Simulation summary

Q: What does rVV10 give for Mo3WSe8 [P-6m2, no. 187] (+0.75% uniaxial strain along [11-20])?
A: The atomic volume is 21.4 Å³/atom.

Task: estimate the r²SCAN result for Li4Cs2BrCl5 [I-42m, no. 121].
Answer: atomic volume 26.1 Å³/atom

Task: estimate the GGA-PBEsol result for MoYN3 [Ama2, no. 40].
Answer: atomic volume 14.3 Å³/atom

Task: estimate the PET-MAD-S 1.6+D3(BJ) (machine-learned potential) result for HfSnS4 [I-4].
Answer: atomic volume 27.5 Å³/atom

Task: estimate the PET-OMat-S (machine-learned potential) result for GaSc [P21/m, no. 11].
Answer: atomic volume 20.2 Å³/atom
Measurements on GaSc (Cmcm) find a volume of 19.98 Å³/atom (diffraction).

Q: What does GGA-PBEsol give for PbAl [P4/mmm, no. 123]?
A: The atomic volume is 24.1 Å³/atom.

Task: estimate the r²SCAN+D3(BJ) result for Mo2SeTe3 [Pm, no. 6] (-3% uniaxial strain along [100]).
Answer: atomic volume 24.8 Å³/atom

Task: estimate the WC result for AlCuNi2 [Pmmm, no. 47].
Answer: atomic volume 11.2 Å³/atom

Q: What does GGA-PBEsol give for W2Al2S7O [Imm2]?
A: The atomic volume is 17.4 Å³/atom.

Task: estimate the r²SCAN+rVV10 result for Zn4SnSSe4 [R3m, no. 160].
Answer: atomic volume 24.0 Å³/atom

Task: estimate the HSEsol+SOC result for MoTi2 [Cmcm, no. 63].
Answer: atomic volume 15.9 Å³/atom

Task: estimate the vdW-DF result for Sc2Pb [P63/mmc].
Answer: atomic volume 24.7 Å³/atom

Task: estimate the GGA-PBEsol result for InAl2NP2 [Imm2] (at 2 GPa).
Answer: atomic volume 17.8 Å³/atom

Q: What does optB88-vdW give for HfS2 [Fd-3m, no. 227]?
A: The atomic volume is 22.8 Å³/atom.

Task: estimate the WC result for GaScN2 [R-3m, no. 166] (+1% uniaxial strain along [0001]).
Answer: atomic volume 10.5 Å³/atom

Q: What does HSE give for AlScN2 [P4/nmm, no. 129]?
A: The atomic volume is 10.0 Å³/atom.

Task: estimate the HSE result for SnAg2BaS4 [I222, no. 23] (-1.2% uniaxial strain along [010]).
Answer: atomic volume 25.5 Å³/atom
When unstrained SnAg2BaS4 (I222) is measured, the volume is 24.78 Å³/atom (diffraction).

Q: What does PET-OMAD-S (machine-learned potential) give for In2CuAgSe4 [I-4, no. 82]?
A: The atomic volume is 25.6 Å³/atom.

Task: estimate the TM result for AlIr3V2 [P4/mmm, no. 123] (remark: doubtful: the cell isn't fully relaxed).
Answer: atomic volume 13.5 Å³/atom

Task: estimate the r²SCAN result for CuSnAsTe [R3m].
Answer: atomic volume 27.2 Å³/atom

Task: estimate the GGA-PBEsol result for Rb2SeCl6 [Fm-3m, no. 225].
Answer: atomic volume 27.5 Å³/atom
Experimentally, it has a volume of 27.59 Å³/atom (diffraction).

Task: estimate the GFN1-xTB (tight binding) result for In4PAs3 [I-42m, no. 121].
Answer: atomic volume 27.7 Å³/atom

Task: estimate the r²SCAN result for AlAsS3Se [P1].
Answer: atomic volume 25.3 Å³/atom

Q: What does HISS give for Au3Pd [Fmmm]?
A: The atomic volume is 16.8 Å³/atom.

Q: What does PET-OMat-S (machine-learned potential) give for SnScN [P-6m2, no. 187]?
A: The atomic volume is 18.0 Å³/atom.

Q: What does SevenNet-l3i5 (machine-learned potential) give for CuGaS2 [P63/mmc]?
A: The atomic volume is 19.9 Å³/atom.
As measured, CuGaS2 (I-42d) has a volume of 18.72 Å³/atom (diffraction).

Task: estimate the r²SCAN result for defect chalcopyrite Ga2MnS4 (-1.5% biaxial strain in the (001) plane).
Answer: atomic volume 21.6 Å³/atom
In experiments on unstrained Ga2MnS4 (C2/c), the volume is 20.77 Å³/atom (diffraction).

Task: estimate the rVV10 result for PbH4 [C2/c, no. 15] (at 8 GPa).
Answer: atomic volume 9.1 Å³/atom

Q: What does GGA-PBEsol give for BeCN2 [I-4m2] (at 2.5 GPa)?
A: The atomic volume is 9.2 Å³/atom.

Task: estimate the HSE result for GaAl2Ag3S6 [P31m, no. 157].
Answer: atomic volume 18.6 Å³/atom

Q: What does r²SCAN give for Hf2AlC [C2/m]?
A: The atomic volume is 16.5 Å³/atom.

Task: estimate the BLYP result for Ge4Si [I4/mmm].
Answer: atomic volume 22.5 Å³/atom